Computed values

PBE gives Na2Te [Fm-3m] (-3% uniaxial strain along [001]) an E(ε) − E(0) of 2.845 meV per atom and a σ (uniaxial, tension positive) of -0.801 GPa.
PET-OMAD-S (machine-learned potential) predicts that pyrite-type PdSb2 has a speed of sound (longitudinal, polycrystalline) of 4.041 km s⁻¹, a S-wave velocity of the polycrystalline material of 1.993 km s⁻¹ and a Θ_D (elastic) of 235.9 K.
rVV10 gives TiHfN2 [R3m] an electronic DOS in a window of about ±0.2 eV centered on the Fermi energy of 0.405 states/eV per atom and a mean carrier speed at the Fermi energy of 4.472 10⁵ m/s.
HSE06 predicts that zinc-blende InAs [F-43m] has a calculated E_gap of 0.48 eV. Measurements on InAs (F-43m) find a band gap of 0.35 eV (298 K).
r2SCAN gives B2 YZn [Pm-3m] (+2% biaxial strain in the (001) plane) an in-plane ρλ product of 11.27 10⁻¹⁶ Ω m², a (ρλ)_c of 12.09 10⁻¹⁶ Ω m², an E(ε) − E(0) of 5.897 meV per atom and a mean biaxial stress (tension positive) of 2.144 GPa.
RPBE predicts that CuAu-ordered AlGaAs2 (-1.2% biaxial strain in the (110) plane) has a V/N of 24.3 Å^3/atom.
PBEsol gives NbMoN [P3m1] a heat of formation of -0.58 eV/atom.
LDA gives Mo2AsP [P-6m2] a heat of formation of -0.52 eV/atom.
HSE06@PBE predicts that InNaSe2 [R-3m] (+1.2% biaxial strain in the (0001) plane) has a calculated direct band gap of 2.058 eV.
PW91 predicts that ZrHf2CN2 [P-3m1] has a calculated E_gap of 0.00 eV.
PBEsol predicts that AlGa3P4 [R3m] has a bulk modulus of 86 GPa.
PBEsol gives rock-salt ScN [Fm-3m] (+1% uniaxial strain along [001]) a V/N of 11.2 Å^3/atom. In the lab, unstrained ScN (Fm-3m) shows a volume of 11.39 Å³/atom (diffraction).
HSE06@PBE gives CdCl2 [R-3m] a calculated direct band gap of 4.962 eV. In the lab, it shows a band gap of 6.4 eV (single crystal, near-normal-incidence reflectance).
r2SCAN predicts that MoNbSi [P3m1] has a bulk modulus of 175 GPa.
PBE+D3 gives zinc-blende InP [F-43m] (-1.2% uniaxial strain along [110]) a m_h* (harmonic average over directions) of 0.124 m0. As measured, unstrained InP (F-43m) has a hole mass of 0.56 m_e (300 K).
r2SCAN predicts that AlLaSi [P-6m2] has a V/N of 23.1 Å^3/atom.
PBEsol gives Li [Im-3m] a bulk resistivity at room temperature of 11.1 uOhm cm. As measured, it has a resistivity of 8.55 μΩ cm (273 K, conductivity).
PBEsol gives B2 YMg [Pm-3m] (+2.4% uniaxial strain along [110], other dimensions held) an electronic DOS in a window of about ±0.2 eV centered on the Fermi energy of 1.253 states/eV per atom, a mean carrier speed at the Fermi energy of 2.914 10⁵ m/s, an intraband plasma frequency ω_p (isotropic average) of 3.803 eV, a direction-averaged resistivity scaling figure of merit (ρ_0λ) of 11.39 10⁻¹⁶ Ω m², an E(ε) − E(0) of 4.178 meV per atom and a σ (uniaxial, tension positive) of 2.024 GPa.
PET-OMAD-S (machine-learned potential) gives Li2CN2 [I4/mmm] (+2% uniaxial strain along [001]) a V/N of 11.7 Å^3/atom. Experiment gives unstrained Li2CN2 (I4/mmm) a volume of 11.78 Å³/atom (diffraction).
r2SCAN predicts that Ru2SrP2 [I4/mmm] has an electronic DOS in a window of about ±0.2 eV centered on the Fermi energy of 0.308 states/eV per atom.
WC predicts that hexagonal Li3Sb [P63/mmc] has a conduction-band effective mass of 0.28 m0.
PBEsol gives high-pressure rhombohedral KO3Cl a Hill-averaged shear modulus G_H of 10.68 GPa, an E_Hill of 26.39 GPa, an elastic tensor component C11 of 40.80 GPa, an elastic tensor component C12 of 12.76 GPa and an elastic tensor component C13 of 12.11 GPa.
PET-OMat-S (machine-learned potential) predicts that B2 RuAl [Pm-3m] has a heat of formation of -0.63 eV/atom. When it is measured, the formation enthalpy is -120 kJ/mol.
BLYP gives ZnCdS2 [P-4m2] a heat of formation of -0.83 eV/atom.
PET-OMAD-S (machine-learned potential) gives HgBaO2 [R-3m] a V/N of 23.5 Å^3/atom. Measurements on HgBaO2 (P6322) find a volume of 20.59 Å³/atom (diffraction).
PBE predicts that Ru2GeHf [P4/mmm] has a heat of formation of -0.53 eV/atom.
PBEsol predicts that Cd4Te3S [Cm] has a calculated E_gap of 0.34 eV.
PBE gives TiSi3C4 [P-4m2] (+2% biaxial strain in the (001) plane) an E(ε) − E(0) of 9.216 meV per atom and a mean biaxial stress (tension positive) of 6.646 GPa.
LDA gives AlCo2Nb [P4/mmm] a heat of formation of -0.43 eV/atom.
PBEsol gives Al3Ag [I4/mmm] a bulk resistivity at room temperature of 6.4 uOhm cm.
PBE gives CaCl2 [Fm-3m] a calculated direct band gap of 4.865 eV. In the lab, CaCl2 (Pnnm) shows a band gap of 10.5 eV (single crystal, XPS and quantum yield).
PBEsol predicts that Mg2BaSb2 [P-3m1] has an elastic tensor component C33 of 68.15 GPa, an elastic tensor component C44 of 29.10 GPa, a Poisson's ratio from the Hill-averaged bulk and shear moduli of 0.232, a speed of sound (longitudinal, polycrystalline) of 4.052 km s⁻¹, a S-wave velocity of the polycrystalline material of 2.392 km s⁻¹ and a Θ_D (elastic) of 249.5 K.